## SrPbGe in Pnma, No. 62
MACE-MPA-0 (machine-learned potential) results
mean atomic volume: 29.9 Å3/atom

## Re$_3$CdGe$_2$ in P6/mmm, No. 191
r²SCAN+rVV10 results
mean atomic volume: 17.7 Å3/atom

## ordered NbMo$_{0.5}$W$_{0.5}$Se$_4$ in Pm, No. 6
rev-vdW-DF2 results
mean atomic volume: 21.0 Å3/atom

## LaAu4 in I4/mmm
r²SCAN results
mean atomic volume: 21.7 Å3/atom

## CdSiN$_2$ in Pna2$_1$, No. 33
LDA results
mean atomic volume: 11.6 Å3/atom

## MnFe$_2$Ni$_3$ in P4/mmm, No. 123
PET-OMat-S (machine-learned potential) results
mean atomic volume: 11.3 Å3/atom

## Y3ScRu6Ni2 in R3m
MACE-MPA-0 (machine-learned potential) results
mean atomic volume: 17.1 Å3/atom

## LiGaSTe in Cc, No. 9
PBEsol results
mean atomic volume: 24.1 Å3/atom

## RhAsS in Pca2$_1$, No. 29
r²SCAN results
mean atomic volume: 16.3 Å3/atom

## Sr$_2$AlBiO$_6$ in I4/m, No. 87
HSE06 results
mean atomic volume: 12.4 Å3/atom

## hexagonal TbH$_3$O$_3$
r²SCAN results
mean atomic volume: 8.8 Å3/atom
experimental value: volume 8.86 Å³/atom (diffraction)

## Co$_3$Al$_4$ in R3m, No. 160
PBEsol results
mean atomic volume: 12.8 Å3/atom